We ran MACE-MPA-0 (machine-learned potential) on AlMo<sub>4</sub>Se<sub>8</sub> in F-43m and found that its volume is 20.8 Å3/atom.
When ordered Mg<sub>0.5</sub>Zn<sub>0.5</sub>O in R-3m (under biaxial strain of -2% in the (0001) plane) is calculated with rigid-ion Morse (force field), the volume is 9.0 Å3/atom.
When ordered AlP<sub>0.5</sub>As<sub>0.5</sub> in P-4m2 is calculated with MACE-MPA-0 (machine-learned potential), the volume is 21.9 Å3/atom.
When NiPtGeSi in Pmn2<sub>1</sub> (under biaxial strain of +2.25% in the (100) plane) is calculated with DFT (PBEsol), the volume is 14.3 Å3/atom.
When zinc-blende SiGe in F-43m is calculated with SevenNet-l3i5 (machine-learned potential), the volume is 21.9 Å3/atom.
Experimentally, HfH2 (I4/mmm) has a volume of 8.77 Å³/atom (diffraction). We ran DFT (PBEsol) on ε-HfH2 in I4/mmm and found that its volume is 8.5 Å3/atom.
When Zn<sub>5</sub>Ni<sub>5</sub>CaSr in Cmm2 (under uniaxial strain of -1.5% in the [100] direction) is calculated with DFT (PBE), the volume is 15.9 Å3/atom.
Experimentally, CdS (F-43m) at ambient pressure has a volume of 24.81 Å³/atom (diffraction). When cadmium sulfide in P6<sub>3</sub>mc (pressurized to 1.5 GPa) is calculated with DFT (PBE), the volume is 25.3 Å3/atom.